Computed values

Fe4Co3PtNi2 (P4mm) | DFT (PBEsol) | cell volume per atom: 11.4 A^3/atom
BiInSb2Te6 (Pm) | r²SCAN+D3(BJ) | cell volume per atom: 32.9 A^3/atom
Y3Sn7 (Cmmm) | DFT (PBEsol) | cell volume per atom: 25.1 A^3/atom
YScO4 (Cm) | MACE-MPA-0 (machine-learned potential) | cell volume per atom: 12.1 A^3/atom
Ba2BiNbO6 (C2/m) | hybrid DFT (HSE06) | cell volume per atom: 15.6 A^3/atom
Sr2NiBiO6 (I4/mmm) | DFT (PBEsol) | cell volume per atom: 12.7 A^3/atom
UAsS (P4/nmm) | SevenNet-l3i5 (machine-learned potential) | cell volume per atom: 20.1 A^3/atom [experiment: volume 20.41 Å³/atom (diffraction)]
Pd4CuAl3 (P4/mmm) | DFT (PBEsol) | cell volume per atom: 13.8 A^3/atom
Sc3InTi2Zn2N2 (Fmmm) | PET-OMat-S (machine-learned potential) | cell volume per atom: 16.4 A^3/atom
Mg3ZrPt2 (Pmc2_1) | DFT (PBEsol) | cell volume per atom: 18.4 A^3/atom
Sr3Mg2Zn7 (C2/m) | DFT (r2SCAN) | cell volume per atom: 21.7 A^3/atom
ScZrRuCo (P4mm) | DFT (PBEsol) | cell volume per atom: 15.8 A^3/atom
ZrSi2O6 (C2/c) | hybrid DFT (HSE06) | cell volume per atom: 12.9 A^3/atom
Ba2La2SiGe3 (Cm) | DFT (r2SCAN) | cell volume per atom: 30.0 A^3/atom
TaWCN (P-6m2) | DFT (PBEsol) | cell volume per atom: 10.5 A^3/atom
Ba5Sr4 (I4/mmm) | DFT (PBEsol) | cell volume per atom: 55.0 A^3/atom
Sr2Pb4TeSe5 (C2/m) | HISS | cell volume per atom: 30.6 A^3/atom
Na2AgI3 (C2/m) | DFT (PBEsol) | cell volume per atom: 30.5 A^3/atom
Sc3Pd2Ga4 (P-6) | DFT (r2SCAN) | cell volume per atom: 17.3 A^3/atom
IrCoAl2 (P4/mmm) | DFT (PBEsol) | cell volume per atom: 12.4 A^3/atom
CeHg3 (P63/mmc) | MACE-MPA-0 (machine-learned potential) | cell volume per atom: 25.7 A^3/atom
BaMgZnGa2 (I-4m2) | DFT (r2SCAN) | cell volume per atom: 23.7 A^3/atom
RuPtAl2 (P4/mmm) | SevenNet-l3i5 (machine-learned potential) | cell volume per atom: 13.9 A^3/atom
MgZn5STe4Se (Pm) | DFT (PBEsol) | cell volume per atom: 26.2 A^3/atom